- HfZr2Se3Te3 (P3m1): LDA theoretical band gap 0.00 eV
- CuAu-ordered Ga2AsP (P-4m2): GFN1-xTB (tight binding) energy of mixing from GaP and GaAs in the F-43m structure -20.50 meV/atom
- ZrSi2CGe2 (Imm2), +3% biaxial strain in the (100) plane, other dimensions held: r2SCAN (remark: without LO-TO splitting) highest zone-center phonon 778 cm⁻¹
- Zr8FeNi3 (P422): HSE06 volume 18.4 Å³ per atom
- K2BaW2O8 (R-3m): CHGNet 0.3.0 (machine-learned potential) volume 18.8 Å³ per atom
- Hg4SnS4Te (R3m): PBEsol formation energy -0.14 eV per atom
- MgV2Cl6 (C2/m): optPBE-vdW (remark: not the ground state; doubtful) hole mass (harmonic mean over directions) 5.814 m_e
- BaSiF6 (Fm-3m): PET-MAD-S 1.6 (machine-learned potential) volume 19.7 Å³ per atom; vs experiment: BaSiF6 (R-3m): volume = 13.08 Å³/atom (diffraction)
- Mg2La2Pd (I4/mmm), +3% biaxial strain in the (001) plane: HSE06 (remark: doubtful) density of states within about 0.2 eV of the Fermi level 0.625 states/eV per atom
- ordered W0.5Mo0.5Ge0.5Si1.5 (P4/mmm): PET-OMAD-S (machine-learned potential) bulk modulus 200 GPa
- ordered Mg0.5Zn0.5Se0.5Te0.5 (Cc): PBEsol theoretical band gap 1.71 eV
- Nb2V3Fe (R-3m): r2SCAN lattice constant a 5.022 Å, lattice constant c 11.92 Å, density 7.549 g/cm³, mean distance to the nearest neighbour 2.594 Å, shortest distance from Fe to its first shell of neighbours 2.459 Å, longest distance from Fe to its first shell of neighbours 2.459 Å
- NaGaAs (C2/m), +2.25% shear strain between [001] and [010]: HSE06 theoretical band gap 0.63 eV
- Cs2BaCaZnSe4 (Cm): r2SCAN electron effective mass 0.32 electron masses
- LuMo2Si2 (I4/mmm): HSEsol theoretical band gap 0.00 eV
- platinum(IV) sulfide (Fd-3m): r2SCAN shear modulus (Hill average) 30.44 GPa, Young's modulus (Hill average) 78.10 GPa, elastic constant C11 86.32 GPa, elastic constant C12 46.82 GPa, elastic constant C44 40.67 GPa
- PtS2Cl2 (C2/m): LAK (remark: doubtful) hole mass (harmonic mean over directions) 0.568 m_e
- LiNbO3-type zinc metastannate (R3c), +1.5% uniaxial strain along [1-100]: HSE06 theoretical band gap 3.07 eV; vs experiment: unstrained ZnSnO3 (R3c): band gap = 3.4 eV
- Hf2ZrMoSi2 (Fmm2): HSE06 theoretical band gap 0.00 eV
- IrRh (P-6m2): PET-OMAD-S (machine-learned potential) (remark: without LO-TO splitting) highest zone-center phonon 226 cm⁻¹
- Zr4AsN2S (P-6m2): mBEEF (remark: doubtful: it includes the strain energy of another functional's geometry) formation energy -1.59 eV per atom
- LuNa2GaS4 (I-4): PBEsol volume 25.4 Å³ per atom
- L12 VCo3: GW (G0W0@PBE) theoretical band gap 0.00 eV
- B7N2P4As (R3m): PET-OMat-S (machine-learned potential) lowest optical phonon at the zone centre (negative if imaginary) 101.0 cm⁻¹